Calculated properties

Compound	Symmetry	Case	Theory	Remark	Result	measured
HfHgCu₄	#216	-	PBEsol	-	lowest optical-branch frequency at the BZ center (negative for an imaginary mode) 107.7 cm⁻¹	-
Ca₂Pt₃Si	#166	-	HSE06	-	D(E) averaged from about 0.2 eV below to about 0.2 eV above EF 0.271 states/eV per atom; G_VRH 53.34 GPa; E_VRH 140.9 GPa; c11 235.4 GPa; c12 79.10 GPa; c13 77.84 GPa	-
NaBaAgPbSe4	I-4	-	HSE06	-	CBM effective mass 0.29 m_0	-
Ba₂GaNbO₆	#225	+3% equibiaxial strain in (111)	HSE06	-	calculated Eg (direct) 4.520 eV	-
BaPtSe	#194	-	PET-OMAD-S (machine-learned potential)	-	E_form -1.14 eV/atom	-
NaLiSe	F-43m	-	PBEsol+D3(BJ)	-	calculated bandgap 2.52 eV	-
LaPdGa₂Si	#107	-	PBEsol	-	D(E) averaged from about 0.2 eV below to about 0.2 eV above EF 0.329 states/eV per atom; G_VRH 46.51 GPa; E_VRH 120.6 GPa; c11 143.4 GPa; c12 71.48 GPa; c13 77.92 GPa	-
CoB	Pnma	+1.5% biaxial strain in the (010) plane	HSEsol	-	atomic volume 7.4 Å3/atom	unstrained CoB (Pnma): volume 7.86 Å³/atom (diffraction)
L12 TiPd₃	#221	-	r²SCAN+rVV10	-	D(E) averaged from about 0.4 eV below to about 0.4 eV above EF 0.793 states/eV per atom	-
Au2InSn	R3m	-	TM	-	E_form -0.04 eV/atom	-
rhombohedral vanadium trioxide	-	+1% equibiaxial strain in (11-20)	HSE06	doubtful: it relaxed to a cell whose proportions differ from the given one's by over 8%	atomic volume 10.2 Å3/atom	unstrained V2O3 (R-3c): volume 9.91 Å³/atom (diffraction)
Ta3Sb2	R-3m	on the lattice of Sc3Sb2	r2SCAN	-	average nearest-neighbor distance 2.894 Å; Ta-site bond length averaged over the 11 nearest neighbours 3.135 Å	-